Simulation summary

- Ir4P4Te3S (space group R3, #146), +1.5% biaxial strain in the (0001) plane: DFT (r2SCAN) atomic volume 18.2 Å³/atom
- Ta2MoAsP2 (space group Amm2, #38): PET-MAD-S 1.6 (machine-learned potential) atomic volume 15.9 Å³/atom
- Sr4ZnCdBi4 (space group Cm, #8): optB88-vdW atomic volume 35.4 Å³/atom
- InPbS3 (space group P-31m, #162): HSE06+D3(BJ) atomic volume 26.5 Å³/atom
- Mg2HgGe (space group Fm-3m): SOGGA11-X atomic volume 20.5 Å³/atom
- HgP2 (space group P-3m1, #164): r2SCAN+rVV10 atomic volume 22.9 Å³/atom
- ZrCu3S4 (space group P-43m, #215): optB88-vdW atomic volume 21.6 Å³/atom
- CdCo2P2 (space group I4/mmm, #139), +0.75% biaxial strain in the (100) plane: r2SCAN+SOC atomic volume 13.3 Å³/atom
- HfPdAgCd (space group F-43m): DFT (r2SCAN) atomic volume 17.9 Å³/atom
- Cd2HgBe2S5 (space group R3m, #160): SevenNet-0+D3(BJ) (machine-learned potential) atomic volume 20.6 Å³/atom
- Sc4Cu3 (space group R-3m): DFT (PBEsol) atomic volume 18.2 Å³/atom
- Ca2SiF8 (space group C2/m, #12): PBEsol+D3 atomic volume 12.1 Å³/atom
- Pb2AlNbO6 (space group Fm-3m, #225): hybrid DFT (HSE06) atomic volume 12.0 Å³/atom
- BaHfAs2O8 (space group C2/m): DFT (PBEsol) atomic volume 15.8 Å³/atom
- W4NbC5 (space group Amm2, #38): DFT (r2SCAN) atomic volume 10.6 Å³/atom
- AgGeBi (space group P3m1, #156): DFT (r2SCAN) (remark: doubtful: the cell's symmetry or starting geometry may have kept it from a lower structure) atomic volume 23.9 Å³/atom
- ZrReSn2S8 (space group C2/m, #12): PET-MAD-S 1.6 (machine-learned potential) atomic volume 23.1 Å³/atom
- Ba2ScO3F (space group P4/nmm, #129), -2.4% uniaxial strain along [001]: HSEsol atomic volume 16.0 Å³/atom
- PdNiAs (space group P-62m, #189): hybrid DFT (HSE06) atomic volume 13.5 Å³/atom
- hcp copper (space group P63/mmc, #194): hybrid DFT (HSE06) atomic volume 12.0 Å³/atom [lab value: Cu (Fm-3m): volume 11.58 Å³/atom (diffraction)]
- NbTa2Mo6 (space group P-31m, #162): HSE12s+SOC atomic volume 16.1 Å³/atom
- GdTeF (space group P4/nmm, #129): DFT (PBEsol) atomic volume 20.5 Å³/atom
- TiV4W (space group F-43m, #216): TM atomic volume 14.3 Å³/atom
- FeRuIr6 (space group Cmmm, #65): MACE-MPA-0 (machine-learned potential) (remark: not the ground state) atomic volume 14.2 Å³/atom